Task: estimate the Stillinger-Weber (force field) result for Cd4HgS2Te3 (Cm).
Answer: K0 48 GPa

Task: estimate the GFN1-xTB (tight binding) result for tetragonal ordered PbS0.25Te0.5Se0.25 (#139).
Answer: maximum phonon frequency at Γ (simulation cell) 252.4 cm⁻¹

Q: What does SG4 give for orthorhombic Ba3Pb5 (#63)?
A: The calculated electronic band gap is 0.00 eV.

Task: estimate the DFT-PBEsol result for cubic Cu3CaYS4 (#215).
Answer: conduction-band effective mass 0.26 m₀

Task: estimate the r2SCAN+SOC result for Si7C4Ge3 (R3).
Answer: formation enthalpy 0.12 eV atom⁻¹

Q: What does MS1 give for a neutral Zr vacancy defect in tetragonal ZrCr2Al4 (#139) (28-atom host supercell) (remark: doubtful: the cells may differ in a second way, such as a distortion that only some of them made, so their differences needn't come from the stated change)?
A: The density of states within about 0.4 eV of the Fermi energy is 0.639 states/eV per atom.

Q: What does mBEEF give for Cu5ZnO8 (I-4m2)?
A: The density of states within about 0.4 eV of the Fermi energy is 0.343 states/eV per atom, the spin polarization near the Fermi level is 56.05 % and the maximum local spin moment is 0.902 Bohr magnetons.

Q: What does DFT (LDA) give for P substituting for C (site 1 of 3) in Zr8C5N3 (R-3m) (20% P)?
A: The density of states within about 0.4 eV of the Fermi energy is 0.277 states/eV per atom.

Task: estimate the hybrid DFT (HSE06) result for a neutral Nb vacancy defect in tetragonal Ta2Nb2Mn (#139) (25-atom simulation cell, with respect to the elemental phases) (remark: doubtful: it includes the strain energy of another functional's geometry).
Answer: defect formation energy 2.99 eV

Q: What does hybrid DFT (HSE06) give for a substitutional K impurity at the Rb site in tetragonal CsRbOsO4 (#82) (on 1 of 4 sublattice sites) (remark: doubtful: it includes the strain energy of another functional's geometry)?
A: The substitution energy E_sub is -0.02 eV.

Q: What does WC give for tetragonal Nb2Pd9Sb (#123)?
A: The density of states within about 0.4 eV of the Fermi energy is 0.723 states/eV per atom.

Q: What does TM give for a substitutional Ni impurity at the Pt site in trigonal PtAs (#164) (on 1 of 18 sublattice sites) (remark: doubtful: it includes the strain energy of another functional's geometry)?
A: The substitution energy E_sub is 0.52 eV.

Q: What does DFT-PBEsol give for a substitutional Ag impurity at the Zn site in rhombohedral K4ZnSb2 (#166) (on 1 of 4 sublattice sites)?
A: The net spin magnetization integrated over the cell is 1 Bohr magnetons and the maximum local spin moment is 0.128 Bohr magnetons.

In the lab, PrRuSi (P4/nmm) shows an ordered moment of 2.67 μB (for Pr, by neutron diffraction).
Q: What does DFT-PBEsol give for tetragonal PrRuSi (#129)?
A: The density of states within about 0.4 eV of the Fermi energy is 2.356 states/eV per atom, the spin polarization near the Fermi level is 70.11 % and the maximum local spin moment is 2.050 Bohr magnetons.

Task: estimate the r2SCAN+SOC result for Cl substituting for B in NiB (C2/c) (1 in 16) (remark: doubtful: it includes the strain energy of another functional's geometry).
Answer: substitution energy E_sub 4.81 eV

Q: What does WC give for a rhombohedral La2CuAl6Si4(10-11) slab (#166) (slab thickness = 7.2 Å) (remark: doubtful: it includes the strain energy of another functional's geometry)?
A: The surface energy σ is 1.30 J/m^2.

Task: estimate the hybrid DFT (HSE06) result for a rhombohedral NiAgAl3(11-20) slab (#160) (slab thickness = 4.2 Å).
Answer: calculated electronic band gap 0.00 eV

Task: estimate the DFT (r2SCAN) result for an orthorhombic LaNiGe2(001) slab (#62) (slab thickness = 15.7 Å).
Answer: calculated electronic band gap 0.00 eV

Q: What does optB88-vdW give for a substitutional Re impurity at the Hf site in hexagonal dihafnium sulfide (Hf2S) (#194) (on 1 of 16 sublattice sites) (remark: doubtful: it includes the strain energy of another functional's geometry)?
A: The substitution energy E_sub is 1.67 eV.

Task: estimate the DFT (r2SCAN) result for tetragonal CaMgSb (#139).
Answer: lattice parameter a 4.459 Å and unit-cell edge length c 16.12 Å

Q: What does AM05 give for a neutral Mo-on-Pd antisite (5-fold site) in MoPd2Ge3 (Pmc21) (24-atom cell, from the pure elements) (remark: doubtful: it includes the strain energy of another functional's geometry)?
A: The defect formation energy is 2.15 eV.

Task: estimate the hybrid DFT (HSE06) result for rhombohedral Ba2SrLu4O9 (#146).
Answer: energy of mixing ΔE_mix (reference states: Ba3Lu4O9 and Sr3Lu4O9, both in space group R3) -10.30 meV per atom

Q: What does hybrid DFT (HSE06) give for an anti-K2NiF4-type K4OBr2(100) slab (slab thickness = 10.2 Å)?
A: The calculated electronic band gap is 2.18 eV.

Task: estimate the SOGGA11 result for a neutral O vacancy defect (site 2 of 5) in triclinic iron pyroborate (Fe2B2O5) (#2) (36-atom simulation cell, with respect to the elemental phases) (remark: doubtful: it includes the strain energy of another functional's geometry).
Answer: defect formation energy 4.35 eV